DFT results

orthorhombic ScYO₃ (space group Pnma), point defect La_Y, 1 in 8 by AM05 => calculated widest band gap in the vicinity of the Fermi level 4.336 eV, calculated E_LUMO − E_HOMO 4.336 eV; vs expt.: ScYO3 (amorphous): band gap 6.0 eV (film)
monoclinic Bi₆Ca₄O₁₃ (space group Pm) by GW (G0W0@r2SCAN) => calculated widest band gap in the vicinity of the Fermi level 3.033 eV, calculated E_LUMO − E_HOMO 3.033 eV; vs expt.: Bi6Ca4O13 (Amm2): band gap 2.82 eV (powder, diffuse reflectance)
triclinic SiO₂ (space group P1) by r²SCAN => calculated widest band gap in the vicinity of the Fermi level 6.529 eV, calculated E_LUMO − E_HOMO 6.529 eV; vs expt.: SiO2 (quartz, P3121): band gap 9.0 eV (approximate)
orthorhombic TiAg₂K₂Se₄ (space group C222) by LDA => calculated widest band gap in the vicinity of the Fermi level 1.347 eV, calculated E_LUMO − E_HOMO 1.347 eV